{"formula": "zinc metagermanate", "sg": "Amm2, no. 38", "case": "+0.8% axial strain in the [010] direction", "xc": "r2SCAN", "calculated band gap [eV]": 2.04}
{"formula": "ordered Si0.5Sn0.25Ge0.25", "sg": "Cc, no. 9", "case": "-1% axial strain in the [001] direction", "xc": "HSE06", "calculated band gap [eV]": 0.88}
{"formula": "BaCu2S2", "sg": "I41/amd, no. 141", "case": "(001)-plane biaxial strain: -3%, cell clamped out of plane", "measured": "unstrained BaCu2S2 (α, Pnma): band gap = 2.3 eV", "xc": "HSE06", "calculated band gap [eV]": 2.61}
{"formula": "PbHg4Se5", "sg": "I-4m2, no. 119", "xc": "PBEsol", "calculated band gap [eV]": 0.00}
{"formula": "CdBiO2I", "sg": "I4mm, no. 107", "measured": "CdBiO2I (alloy, I4/mmm): band gap = 2.52 eV (nanostructure, optical absorption edge)", "xc": "r2SCAN", "calculated band gap [eV]": 2.04}
{"formula": "Ga2SeSTe", "sg": "Cc", "xc": "HSE06", "calculated band gap [eV]": 2.79}
{"formula": "potassium niobium oxide", "sg": "P4mm, no. 99", "case": "-2% axial strain in the [001] direction", "xc": "r2SCAN", "calculated band gap [eV]": 1.98}
{"formula": "RbK2Cu3P2", "sg": "R-3m", "xc": "HSE06", "calculated band gap [eV]": 2.11}
{"formula": "LiIn2SbTe2", "sg": "I-4m2, no. 119", "xc": "CAM-B3LYP", "calculated band gap [eV]": 3.39}
{"formula": "SrMg3Cd2", "sg": "P6/mmm, no. 191", "xc": "HSE06", "calculated band gap [eV]": 0.00}
{"formula": "Li6YLuAs4", "sg": "C2/m, no. 12", "xc": "BLYP", "calculated band gap [eV]": 0.32}
{"formula": "Hf2PbGeO8", "sg": "Cmm2", "xc": "r2SCAN", "calculated band gap [eV]": 1.86}